Computed values

In experiments on ScPO4 (I41/amd), the volume is 10.50 Å³/atom (diffraction). According to PBEsol, zircon-type scandium orthophosphate (I41/amd) has a mean atomic volume of 10.5 Å³/atom.